V2Mn2Se3S3 (space group Pm, no. 6) / hybrid DFT (HSE06) / maximum spin magnetic moment on a single atom: 4.307 μB
Sn2VHfS8 (space group P3m1, no. 156) / HSE12 / maximum spin magnetic moment on a single atom: 1.202 μB
MnBa2O3 (space group P-3m1, no. 164) / PBEsol+SOC / maximum spin magnetic moment on a single atom: 4.440 μB / highest atom-resolved orbital moment mL in absolute value: 0.002 μB
V2MnO2F8 (space group C2/m, no. 12), P = 1 GPa / LDA+U / maximum spin magnetic moment on a single atom: 4.574 μB
VTe2 (space group P63mc), at 0.5 GPa / DFT (LDA) (remark: doubtful) / maximum spin magnetic moment on a single atom: 0.000 μB
Pt2MnSe6 (space group C2/m, no. 12), spin-polarized, FM / TASK / maximum spin magnetic moment on a single atom: 3.728 μB
YCrO3 (space group Pnma), +1.6% uniaxial strain along [100], other dimensions held / hybrid DFT (HSE06) (remark: not the ground state) / maximum spin magnetic moment on a single atom: 2.847 μB [measured: unstrained YCrO3 (Pnma): ordered moment = 2.96 μB (for Cr, 4.2 K)]
TaRu2CrN4 (space group R3m) / hybrid DFT (HSE06) / maximum spin magnetic moment on a single atom: 2.860 μB
Mn3WO6 (space group R-3) / hybrid DFT (HSE06) (remark: not the ground state) / maximum spin magnetic moment on a single atom: 4.562 μB [measured: Mn3WO6 (Ni3TeO6-type, R3): ordered moment = 4.2 μB (for Mn, 5 K, neutron powder diffraction)]
Mg7MnO8 (space group P4/mmm), +0.5% uniaxial strain along [110] / DFT (r2SCAN) / maximum spin magnetic moment on a single atom: 4.501 μB / median photon energy hν for optical transitions: 11.89 eV / E(ε) − E(0): 0.196 meV/atom / uniaxial stress σ (positive in tension): 1.526 GPa
Cr2Mg2O7 (space group C2/m, no. 12), parallel magnetic moments / GAM / maximum spin magnetic moment on a single atom: 1.116 μB
CdCl2-type CoCl2 (space group R-3m) / hybrid DFT (HSE06) / maximum spin magnetic moment on a single atom: 2.676 μB [measured: ordered moment = 3.1 μB (rhombohedral, for Co, neutron diffraction)]
CuB2GeO6 (space group R-3, no. 148) / hybrid DFT (HSE06) / maximum spin magnetic moment on a single atom: 0.833 μB
CuFeC5N6O (space group I4mm, no. 107), under biaxial strain of +1.6% in the (110) plane / MS1 / maximum spin magnetic moment on a single atom: 0.748 μB
FeTl2FCl3 (space group Immm, no. 71) / r²SCAN+rVV10 (remark: not the ground state) / maximum spin magnetic moment on a single atom: 3.526 μB
Ni3Co3IrMo (space group P-4m2, no. 115) / DFT-PBEsol (remark: doubtful) / maximum spin magnetic moment on a single atom: 0.855 μB
SnMnSr (space group P4/nmm, no. 129), P = 2 GPa / HSEsol / maximum spin magnetic moment on a single atom: 4.288 μB
Ga2Fe6N (space group P4/mmm, no. 123) / HSEsol / maximum spin magnetic moment on a single atom: 2.813 μB
NaPuCO5 (space group P63/mmc) / hybrid DFT (HSE06) / maximum spin magnetic moment on a single atom: 3.253 μB
Ruddlesden–Popper V2Sr3O7 (space group I4/mmm, no. 139) / hybrid DFT (HSE06) / maximum spin magnetic moment on a single atom: 1.064 μB
Fe2YS6 (space group P-31m, no. 162) / hybrid DFT (HSE06) / maximum spin magnetic moment on a single atom: 0.523 μB
La2FeAlO6 (space group C2/m), +2% biaxial strain in the (001) plane / DFT (r2SCAN) / maximum spin magnetic moment on a single atom: 4.105 μB / E(ε) − E(0): 10.18 meV/atom / avg. in-plane stress (+ = tension): 7.048 GPa
TaV2MoO6 (space group R3), +0.8% biaxial strain in the (0001) plane / DFT (LDA) / maximum spin magnetic moment on a single atom: 1.498 μB
CoHfLiGe (space group F-43m, no. 216), in the LiHfIrGe lattice / hybrid DFT (HSE06) / maximum spin magnetic moment on a single atom: 0.000 μB / ν_VRH: 0.216 / longitudinal sound velocity vl (polycrystalline): 4.280 km s⁻¹ / polycrystalline transverse sound velocity: 2.577 km s⁻¹ / elastic-constant Debye temperature TD: 344.9 K
La2FeCoO6 (space group R-3), -2.25% uniaxial strain along [0001] / LDA+U / maximum spin magnetic moment on a single atom: 4.066 μB
Li2MnSnSe4 (space group I-4), +3% biaxial strain in the (110) plane / DFT (r2SCAN) / maximum spin magnetic moment on a single atom: 4.386 μB / E(ε) − E(0): 8.405 meV/atom / avg. in-plane stress (+ = tension): 1.804 GPa
Ag2CoSiTe4 (space group I-42m), +0.8% biaxial strain in the (001) plane / hybrid DFT (HSE06) / maximum spin magnetic moment on a single atom: 2.507 μB
CoRh8 (space group I4/mmm, no. 139), P = 4 GPa / DFT-PBEsol (remark: doubtful) / maximum spin magnetic moment on a single atom: 1.430 μB
RbFeI3 (space group P63/mmc), spins parallel / MS1 / maximum spin magnetic moment on a single atom: 3.466 μB
CrCa2O3I (space group P4/nmm, no. 129) / PBEsol+SOC / maximum spin magnetic moment on a single atom: 2.693 μB / highest atom-resolved orbital moment mL in absolute value: 0.033 μB
ZnV2CrN (space group P4/mmm, no. 123) / DFT (LDA) (remark: doubtful) / maximum spin magnetic moment on a single atom: 0.001 μB
wolframite WNiO4, uniaxial strain ∥ [010]: +3% / WC / maximum spin magnetic moment on a single atom: 1.568 μB [measured: WNiO4 (P2/c): ordered moment = 2.25 μB (for Ni, by neutron diffraction, on a single crystal)]